Computed values

formula, symmetry, case, method, result, measured
zinc-blende boron phosphide, -, uniaxial strain ε = -1.2% along [001], r²SCANh, volume 11 Å³ per atom, unstrained BP (F-43m): volume 11.77 Å³/atom (diffraction)
Sc5AlN6, Cmmm, -, r2SCAN, mean electron effective mass 0.26 electron masses, -